CaPt5 [P6/mmm] by r²SCAN => V/N 18.1 A^3/atom
TaVCN [P-6m2] by WC => V/N 11.5 A^3/atom
Na5Mg [P-62m] by PET-OMAD-S (machine-learned potential) => V/N 33.0 A^3/atom
rock-salt potassium fluoride by PW91 => V/N 19.7 A^3/atom; vs expt.: volume 19.11 Å³/atom (diffraction)
dipotassium monosulfide [Fm-3m], under an applied pressure of 8 GPa by PET-OMat-S (machine-learned potential) => V/N 27.0 A^3/atom; vs expt.: K2S (Fm-3m) at ambient pressure: volume 33.65 Å³/atom (diffraction)
Cu [Fm-3m], -0.75% biaxial strain in the (001) plane by PBEsol => V/N 11.2 A^3/atom; vs expt.: unstrained Cu (Fm-3m): volume 11.79 Å³/atom (293 K, diffraction)
ceria (CeO2) [Fm-3m] by MS2 => V/N 13.2 A^3/atom; vs expt.: volume 13.18 Å³/atom (298 K, diffraction)
rock-salt TiN [Fm-3m], -1% uniaxial strain along [111] by GFN1-xTB (tight binding) => V/N 9.1 A^3/atom; vs expt.: unstrained TiN (Fm-3m): volume 9.51 Å³/atom (diffraction)
half-Heusler ScPdSb by PBEsol => V/N 20.8 A^3/atom
GaAlP2 [P-4m2] by GFN1-xTB (tight binding) => V/N 21.9 A^3/atom
CdZnS2 [P3m1] by WC => V/N 21.8 A^3/atom
rutile-type silicon(IV) oxide by LDA => V/N 7.7 A^3/atom; vs expt.: volume 7.75 Å³/atom (diffraction)
MgCu2-type SrAl2 [Fd-3m] by PBEsol => V/N 22.9 A^3/atom
alpha-titanium by GFN1-xTB (tight binding) => V/N 18.2 A^3/atom; vs expt.: volume 17.66 Å³/atom (diffraction)
MoIr3 [P63/mmc] by r²SCAN => V/N 14.4 A^3/atom; vs expt.: volume 14.29 Å³/atom (diffraction)
LuTi3H8 [Pm-3m] by PET-OMAD-S (machine-learned potential) => V/N 7.7 A^3/atom